{"formula": "KH2N", "sg": "No. 11", "xc": "SCAN+rVV10", "formation enthalpy [eV atom⁻¹]": -0.47, "lab value": "formation enthalpy = -129 kJ/mol (298 K)"}
{"formula": "ordered Hf0.5Zr0.5B2", "sg": "No. 51", "case": "2/2 SL", "xc": "r2SCAN meta-GGA", "cell volume per atom [Å³/atom]": 10.1}
{"formula": "TiPS", "sg": "Immm", "xc": "HSE06 hybrid DFT", "formation enthalpy [eV atom⁻¹]": -1.19}
{"formula": "ordered Cd0.8Hg0.2S", "sg": "No. 82", "xc": "DFT (PBEsol)", "bulk modulus [GPa]": 61}
{"formula": "KHClI", "sg": "No. 6", "case": "under an applied pressure of 4 GPa", "xc": "DFT (PBEsol)", "low-frequency dielectric constant": 9.2}
{"formula": "ZnAlPS", "sg": "R3m", "case": "+1% biaxial strain in the (10-10) plane", "xc": "PET-MAD-S 1.6 (machine-learned potential)", "E_strain [meV atom⁻¹]": 2.047, "direction-averaged in-plane stress σ_ip (positive for tension) [GPa]": 1.547}
{"formula": "AtCl3", "sg": "No. 36", "case": "[100], [001] shear strain component = +1.8%", "xc": "M05", "calculated bandgap energy [eV]": 3.30}
{"formula": "CsAg2F3", "sg": "No. 71", "xc": "SevenNet-0+D3(BJ) (machine-learned potential)", "remark": "without LO-TO splitting", "highest phonon wavenumber at q = 0 (without LO–TO splitting) [1/cm]": 278}